tetragonal scheelite BiVO4 in I41/a, +1.6% biaxial strain in the (001) plane, other dimensions held by r²SCAN+SOC -> theoretical minimum direct band gap 2.416 eV
Ruddlesden–Popper Li2SrNb2O7 in #139, under biaxial strain of -0.5% in the (001) plane by mTASK -> theoretical minimum direct band gap 3.074 eV
BiAs3Se6 in P21/m, -0.75% biaxial strain in the (001) plane by GW (G₀W₀@r²SCAN) -> theoretical minimum direct band gap 1.224 eV
rhombohedral KRbSn2O3 in #166 by PBEsol -> theoretical minimum direct band gap 0.894 eV
orthorhombic CaPb2Te3 in #71, uniaxial [010] strain of +1% by mBJ -> theoretical minimum direct band gap 1.758 eV
orthorhombic IrSeBr in #59, at 2 gigapascals by HSE06+D3(BJ) -> theoretical minimum direct band gap 0.676 eV
InSnO3 in P-31m, -0.8% biaxial strain in the (0001) plane by r²SCAN+rVV10 -> theoretical minimum direct band gap 1.842 eV
rhombohedral RbBiCl6 in #166, using the CsBiCl6 cell parameters by HSEsol -> theoretical minimum direct band gap 1.924 eV
rhombohedral In3ScO6 in #148, using the Y3ScO6 cell parameters by DD-r²SCANH -> theoretical minimum direct band gap 3.607 eV
α-PbO in #129 by HSE06 -> theoretical minimum direct band gap 3.263 eV; vs experiment: smallest direct gap 2.84 eV (300 K, optical absorption)
tetragonal NaLiCrO4 in #82 by GW (G₀W₀@HSE06) -> theoretical minimum direct band gap 6.798 eV
chalcopyrite CdSnP2 in #122, under biaxial strain of +2% in the (100) plane by HSE06 -> theoretical minimum direct band gap 1.067 eV, orientationally averaged effective hole mass (harmonic average) 0.175 m_0, E_strained − E_unstrained 5.252 meV atom⁻¹, half-trace of the in-plane stress tensor (compression negative) 1.708 GPa; vs experiment: unstrained CdSnP2 (I-42d): band gap 1.23 eV (77 K, direct, A transition, photoluminescence)
monoclinic Ag2CO3, uniaxial [001] strain of +2% by LDA -> theoretical minimum direct band gap 1.261 eV
Ge2STe in R3m, -1.5% biaxial strain in the (0001) plane by HSE06@PBE -> theoretical minimum direct band gap 0.559 eV
monoclinic ZnBr3 in #5, using the CdBr3 cell parameters by PBEsol -> theoretical minimum direct band gap 2.433 eV
tetragonal Ba3ZnP2O in #123 by r2SCAN -> theoretical minimum direct band gap 0.829 eV